Q: What does r2SCAN+rVV10 give for Be2NOF5 in P212121?
A: The cell volume per atom is 13 Å³ per atom.

Q: What does DFT-HSE06 give for Sr2CaWO6 in P21/c, No. 14?
A: The cell volume per atom is 14 Å³ per atom.
In experiments on Sr2CaWO6 (P21/c), the volume is 13.84 Å³/atom (293 K, diffraction).

Q: What does DFT-r2SCAN give for GeB2Te in I-42d, No. 122?
A: The cell volume per atom is 16 Å³ per atom.

Q: What does DFT-r2SCAN give for Mg2NiZn in Fm-3m, No. 225?
A: The cell volume per atom is 15 Å³ per atom.

Q: What does DFT-r2SCAN give for Ca2Al3 in Fdd2, No. 43?
A: The cell volume per atom is 24 Å³ per atom.

Q: What does DFT-r2SCAN give for AgSi2P3 in Cmc21?
A: The cell volume per atom is 20 Å³ per atom.

Task: estimate the r2SCAN+rVV10 result for CuPtO2 in Pmna, No. 53.
Answer: cell volume per atom 12 Å³ per atom

Task: estimate the DFT-r2SCAN result for Li3Al in Pm-3m, No. 221.
Answer: cell volume per atom 17 Å³ per atom